Calculated properties

## monoclinic HZO (Pc), Y_Hf–Ti_Hf complex, an ordered alloy
PBE0 results
(0/-) thermodynamic transition level above the valence band edge: 1.11 eV
(-/2-) thermodynamic transition level above the valence band edge: 4.33 eV
(2-/3-) thermodynamic transition level above the valence band edge: 5.67 eV

## monoclinic LuYO₂(O₂) (Cm), Va_Y, in equilibrium with the phases into which the crystal would decompose
r²SCAN with HSE06 band edges results
remark: further charges may be stable
defect formation energy at the valence band maximum (q = -2): 6.70 eV
defect formation energy at the valence band maximum (q = -3): 9.12 eV

## monoclinic hafnium trisulfide (P2₁/m), Va_Hf
r²SCAN+rVV10 with HSE06 band edges results
FWHM at 300 K of the luminescence from hole capture by a centre of charge -2: 0.24 eV

## tetragonal AgCd₂AlO₄ (silver cadmium aluminum oxide) (I4̄2m), Cd_Ag
r²SCAN with HSE06 band edges results
remark: Its formation energy is below zero at every Fermi level, so either the crystal takes up this defect in bulk, or a competing phase that would limit it isn't listed
(+/0) thermodynamic transition level above the valence band edge: 1.34 eV
(+/0) thermodynamic transition level below the conduction band edge: 0.02 eV

## monoclinic hafnium dioxide, Sr_Hf–Sr_Hf complex
r2SCAN results
remark: the host may rearrange around Sr_Hf–Sr_Hf(0)
metastable (0/-) thermodynamic transition level above the valence band edge: 0.38 eV

## langasite-type Ca₃Al₃NbSi₂O₁₄, P_Si
r²SCAN with HSE06 band edges results
(+/0) thermodynamic transition level above the valence band edge: 4.38 eV
(+/0) thermodynamic transition level below the conduction band edge: 1.21 eV

## monoclinic InGa₃N₄ (indium gallium nitride) (Cm), (010) surface, InGa₃N₄ termination above InGa₃N₄, from the bulk band edges
HSE06 results
EA: 3.79 eV

## rock-salt titanium monocarbide, dilute La_Ti
r2SCAN results
enthalpy of dissolution per solute atom at saturation: 5.95 eV
solute misfit volume: 18.0 Å³ per solute atom

## Bi12SiO20 (I23), (110) surface, ending in Bi over 3 O
r2SCAN results
E_surf: 0.57 J/m2

## cubic Ni₂₁Ge₂B₆ (Fm3̄m)
r2SCAN results
ΔHf: -0.26 eV atom⁻¹

## beta-silicon nitride, Va_N–P_Si complex
PBE0 results
remark: P_Si–v_N can rearrange into a lower defect
Eb (P_Si⁺ + Va_N⁺ -> (P_Si–Va_N)²⁺, isolated defects minus complex): 0.00 eV
Eb (P_Si⁺ + Va_N⁻ -> (P_Si–Va_N)⁰, isolated defects minus complex): 2.38 eV

## perovskite barium tin oxide, (110) surface, half a plane of O termination above BaSnO, from the bulk band edges
HSE06 results
EA: 5.03 eV
experimental value: BaSnO3 (Pm-3m): electron affinity 3.91 eV

## rhombohedral aluminium oxide (R3̄c), migration of the F_O–Va_O pair, corundum, 1+ charge state
HSE06 results
remark: At the highest saddle the closed shell isn't the lowest electronic state
migration barrier in all three dimensions: 4.79 eV
maximum saddle-point energy of jumps in which the solute moves: 4.56 eV

## tetragonal Th₂Tl intermetallic (I4/mcm), (101) surface, Th termination above Tl
r2SCAN results
vacuum work function: 3.25 eV

## orthorhombic ZnInF₃ (zinc indium fluoride) (Cmcm), (041) surface, In termination above F, F and Zn, from the bulk band edges
HSE06 results
EA: 4.09 eV

## orthorhombic strontium titanium oxide (Imma), (011) surface, SrO₂ termination above Ti, from the bulk band edges
HSE06 results
EA: 2.34 eV
experimental value: SrTiO3 (perovskite, Pm-3m): electron affinity 4.1 eV (single crystal)